DFT results

| Compound | Symmetry | Case | experiment | Functional | Remark | Result |
|---|---|---|---|---|---|---|
| Pt3Se4S2 | R3 | sheet, 1 layer | - | optB88-vdW | doubtful | VBM depth below vacuum 5.86 eV |
| Zn₆P₃ICl₂ | - | 2D sheet | - | HSE06@PBE | doubtful | VBM depth below vacuum 4.52 eV |
| rhombohedral Cd₅SSe₂Te₂ | R3m | (11-20) slab, film 4.5 angstroms in thickness | - | PET-OMAD-S+D3(BJ) (machine-learned potential) | - | surface energy σ 0.45 J m-2 |
| rhombohedral Ge₃Si₃N₈ | R-3m | - | - | r2SCAN | - | lattice parameter along the a axis 5.646 Å; lattice constant c 13.82 Å |
| monoclinic Ga₉In₂AlN₁₂ | Cm | - | - | PBE+D3 | doubtful: it includes the strain energy of another functional's geometry | ΔHf -0.50 eV/atom |
| HgZnCl4 | - | sheet | - | HSE03 | - | CBM depth below vacuum 4.69 eV |
| In5AlSb6 | Pmm2 | neutral O interstitial, 24-atom cell, from the pure elements | - | PBE | doubtful: it includes the strain energy of another functional's geometry | defect formation enthalpy ΔHf -2.03 eV |
| Ge4Bi3SbTe10 | Pm | - | - | PET-OMat-S (machine-learned potential) | - | V/N 33.7 Å^3/atom |
| B20 NiSi | - | (001) slab, film 6.8 angstroms in thickness | - | LDA | - | near-Fermi-level density of states (DOS, window half-width ≈ 0.2 eV) 0.372 states/eV per atom |
| NiAs-type LaI | - | (11-20) slab, film 8.0 angstroms in thickness | - | r2SCAN+rVV10 | - | near-Fermi-level density of states (DOS, window half-width ≈ 0.2 eV) 0.830 states/eV per atom |
| trigonal Sn₃SrBa₂O₉ | P-3m1 | - | - | PBE | - | calculated E_gap 1.02 eV |
| delafossite CuInO2 | R-3m | (11-20) surface, 8.4 Å film | - | PBE | - | VBM depth below vacuum 4.59 eV |
| tetragonal Bi₃Sr₂Rb₅ | I4/mmm | (100) slab, film 8.8 angstroms in thickness | - | PET-OMAD-S (machine-learned potential) | - | surface energy σ 0.28 J m-2 |
| Heusler LiAg2In | Fm-3m | Sn substituting for Li, 1 in 8 | - | LDA | - | near-Fermi-level density of states (DOS, window half-width ≈ 0.4 eV) 0.278 states/eV per atom |
| β-V₂Mn₂O₇ | C2/m | (010) slab, film 4.3 angstroms in thickness | - | r2SCAN | - | net spin moment 0.91 Bohr magnetons per atom |
| cuprite (Cu₂O) | - | - | volume 12.96 Å³/atom (diffraction) | vdW-DF2 | - | V/N 14.5 Å^3/atom |
| orthorhombic GaLiSSe | Pmn2₁ | (100) slab, film 7.8 angstroms in thickness | - | PBEsol | - | average nearest-neighbor distance 2.339 Å; film thickness (nucleus to nucleus) 6.795 Å; shortest interatomic distance d_min 2.258 Å |
| cubic Ga₃AlP₄ | P-43m | - | - | PBE | - | V/N 21.2 Å^3/atom |
| ε-CoSi | - | substitutional tin on the silicon site, sublattice concentration 1/16 | - | LDA | doubtful: it includes the strain energy of another functional's geometry | substitution energy 2.65 eV |
| monoclinic AlGa₃As₄ | Cm | (010) slab, film 8.2 angstroms in thickness | Ga0.75Al0.25As (alloy, F-43m): band gap 1.81 eV (film, 300 K, direct, reflectivity) | HSE06@PBE | - | calculated direct band gap 1.876 eV |
| Au | - | (111) film, about 12 Å thick | - | PBEsol | - | vacuum work function 5.31 eV |
| tetragonal AlGaIn₂N₄ | I-4 | substitutional arsenic on the indium site (site 2 of 2), sublattice concentration 1/8 | - | PBEsol | - | lattice parameter along the a axis 4.736 Å; lattice constant c 9.268 Å; average distance from the dopant site to its 4 nearest neighbors 2.143 Å; relative variation of the volume per atom 0.057 % |
| diamond cubic Si | - | neutral silicon self-interstitial, supercell of 54 atoms | - | PBEsol | doubtful | net spin magnetisation per cell 0.284 Bohr magnetons; maximum site-projected spin moment 0.044 Bohr magnetons |
| orthorhombic ScLa₃O₆ | Amm2 | substitutional fluorine on the oxygen site (next to 5 La, 2 O and 1 Sc), doped with 16.7% fluorine | - | LDA | - | net spin magnetisation per cell 0.955 Bohr magnetons; maximum site-projected spin moment 0.335 Bohr magnetons |
| orthorhombic Ta₂O₅ | Pmmn | (010) slab, film 19.5 angstroms in thickness | Ta2O5 (phase not stated): electron affinity 3.2 eV | PBE0@PBE | - | CBM depth below vacuum 3.66 eV |
| TaTi3Si3Ge | Pmm2 | In substituting for Ge, 1 in 4 | - | r2SCAN | - | lattice parameter along the a axis 3.609 Å; b-axis lattice constant 4.475 Å; lattice constant c 7.589 Å; average distance from the dopant site to its 12 nearest neighbors 2.860 Å; relative variation of the volume per atom 1.146 % |
| IrPtAu2 | P-6m2 | (11-20) surface, 6.9 Å film | - | PBE | doubtful: it includes the strain energy of another functional's geometry | surface energy σ 1.30 J m-2 |
| Sr2N | R-3m | (11-20) surface, 9.5 Å film | - | PBE | doubtful: it includes the strain energy of another functional's geometry | surface energy σ 0.59 J m-2 |
| InSb | - | (110) slab, thickness ≈ 11 Å | - | r2SCAN | - | CBM depth below vacuum 3.91 eV |
| Bh-ordered PtCo | - | (11-20) slab, film 5.4 angstroms in thickness | - | LDA | - | net spin moment 1.13 Bohr magnetons per atom |
| trigonal Nb₂Se₃Te | P3m1 | neutral tellurium antisite on the selenium site (site 2 of 3), +1% biaxial strain in the (0001) plane, 24-atom supercell | - | r2SCAN+rVV10 | - | near-Fermi-level density of states (DOS, window half-width ≈ 0.4 eV) 0.626 states/eV per atom |
| monoclinic Al₂InSc₂N₅ | C2/m | - | - | PBEsol | - | isotropic aggregate VS 5.160 km/s; elastic-constant Debye temperature TD 779.7 K |